First-principles data

When Li2Ba2SbBi [P-6m2] is calculated with r²SCAN, the atomic volume is 33 A^3/atom.
As measured, FeCN2 (P63/mmc) has a volume of 10.87 Å³/atom (293 K, diffraction). When hexagonal iron carbodiimide [P6$_3$/mmc] is calculated with mBEEF (remark: not the ground state), the atomic volume is 11 A^3/atom.
We ran r²SCAN on AlGaTe2 [P4/nmm] (-0.5% biaxial strain in the (001) plane) and found that its atomic volume is 25 A^3/atom.
We ran PET-OMAD-S+D3(BJ) (machine-learned potential) on B2Cl3I3 [P-6] (at 1.5 GPa) and found that its atomic volume is 27 A^3/atom.